First-principles data

compound	space group	system	method	remark	result	observed
AgSrP	P63/mmc	(11-20) face, 6.5 Å thick film	r2SCAN meta-GGA	-	calculated minimum direct band gap 0.346 eV	-
Mn2Sr2BaSi4O14	C2	neutral missing Mn atom (V_Mn) (4-fold site), supercell size: 46 atoms, reference: pure elements	r2SCAN meta-GGA	-	energy of formation 7.50 eV	-
Ni3Pt4Mo	C2/m	neutral Pt on the Ni site (Pt_Ni) (next to 4 Ni and 8 Pt), supercell size: 32 atoms, reference: pure elements	vdW-DF2	doubtful: it includes the strain energy of another functional's geometry	energy of formation 1.14 eV	-
akimotoite (MgSiO3)	-	substitutional H on the O site (H_O), 1/42 substitution	HSE06 hybrid DFT	-	substitution energy 7.55 eV	-
Al5RhZr	P4/mmm	-	r2SCAN+SOC	-	enthalpy of formation -0.69 eV per atom	-
SrGaSb	Pnma	(100) surface, 12.1 Å film	DFT (PBEsol)	-	γ_surf 0.80 J m-2	-
PbCsAs	R3m	(010) face, 19.6 Å thick film	SG4	-	VBM depth below vacuum 2.61 eV	-
Nb3N	Pnma	(100) face, 8.2 Å thick film	r2SCAN+SOC	-	calculated band-gap energy 0.00 eV	-
Ni3Ge2	R-3m	-	WC	-	DOS near E_F (about ±0.2 eV) 0.583 states/eV per atom	-
GeBiTe3	P-1	Ga substituting for Ge, 1 in 6	GAM	-	calculated energy gap between occupied and unoccupied states 0.000 eV	-
Ag3Au2	C2/m	(001) face, 13.6 Å thick film	HSE06 hybrid DFT	-	calculated band-gap energy 0.00 eV	-
Ag3AsS4	I-42m	(100) face, 8.4 Å thick film	DFT-LDA	-	calculated band-gap energy 1.04 eV	-
ZnCuLa4	P4/mmm	(110) face, 7.9 Å thick film	DFT (PBEsol)	-	work function Φ 2.92 eV	-
ZrRa2O4	I4/mmm	(100) face, 10.5 Å thick film	HSE06 hybrid DFT	-	calculated minimum direct band gap 3.388 eV	-
MgSc2Zn	P4/mmm	-	DFT (PBEsol)	-	lowest ω_opt(Γ) (< 0 if imaginary) 150.6 cm-1	-
CuZrGe	I4/mmm	substitutional In on the Ge site (In_Ge), 1/10 substitution	r2SCAN+SOC	-	DOS near E_F (about ±0.4 eV) 0.361 states/eV per atom	-
IrLiNa2Cl6	R3	neutral Cu interstitial defect (Cu_i), supercell size: 40 atoms, reference: pure elements	r2SCAN meta-GGA	-	energy of formation 1.93 eV	-
SnGe5Si8	R3m	neutral H interstitial defect (H_i), supercell of 42 atoms	HSE06 hybrid DFT	-	DOS near E_F (about ±0.4 eV) 0.057 states/eV per atom	-
Cu3BaO4	Cmmm	substitutional Gd on the Ba site (Gd_Ba), 1/4 substitution	DFT (PBEsol)	doubtful	net μ_spin per cell 5.008 μ_B	-
Al2Ta3C	P4132	substitutional Pb on the Al site (Pb_Al), 1/8 substitution	HSE06 hybrid DFT	doubtful: it includes the strain energy of another functional's geometry	substitution energy 2.60 eV	-
Mg4PtSi2	R-3m	Al substituting for Pt, 1 in 4	r2SCAN meta-GGA	-	lattice constant a 4.419 Å; c-axis length 25.28 Å; average bond length at the dopant site (2 nearest neighbors) 2.396 Å; ΔV/V (per-atom volumes) 1.118 %	-
Ge5Si4C	Cm	neutral missing Si atom (V_Si) (site 3 of 4), supercell of 30 atoms	BEEF-vdW	-	DOS near E_F (about ±0.4 eV) 0.271 states/eV per atom	-
SnH2F2	P21	nanosheet, 2 layers thick	DFT-LDA	-	calculated minimum direct band gap 4.212 eV	-
Ta2Nb5TiC6	Amm2	-	r2SCAN meta-GGA	-	mass density 9.062 g/cm³; mean nearest-neighbor separation 2.159 Å; lattice constant a 4.459 Å; unit-cell edge length b 8.861 Å; c-axis length 8.777 Å; average distance between Ti and its 5 nearest neighbours 2.200 Å	-
Ti2ZrC3	I4/mmm	(110) face, 4.4 Å thick film	r2SCAN meta-GGA	-	work function Φ 3.35 eV	-
HfSc2Ba3O9	P-3m1	-	DFT (PBEsol)	-	DOS near E_F (about ±0.4 eV) 0.806 states/eV per atom	-
Mg2SiO4	Cmc21	substitutional Ru on the Si site (Ru_Si), 1/6 substitution	M06	doubtful: differences from other cells or methods may come from unequal k-meshes, smearings or other settings	maximum site-projected spin moment 1.541 μ_B	-
Ag5F6	C2/m	(010) surface, 4.9 Å film	HSE06 hybrid DFT	-	calculated band-gap energy 0.00 eV	-
PtRbO6I	P312	-	MACE-MPA-0 (machine-learned potential)	-	G_VRH 20.24 GPa; Young's modulus E in the Hill approximation 52.67 GPa; second-order elastic constant C11 118.2 GPa; second-order elastic constant C12 48.19 GPa; second-order elastic constant C13 25.52 GPa; second-order elastic constant C33 37.83 GPa	-
RhIr2Nb	P4/mmm	substitutional Zr on the Nb site (Zr_Nb), 1/8 substitution	HSE06 hybrid DFT	-	substitution energy -0.74 eV	-
TeO3	C2/m	nanosheet, 2 layers thick	rVV10	-	calculated band-gap energy 1.99 eV	bulk TeO3 (R-3c): band gap = 3.1 eV (reanalysis of a published diffuse reflectance spectrum)
In3Al2GaP3Sb3	Pmm2	-	HSE06 hybrid DFT	-	calculated band-gap energy 0.65 eV	-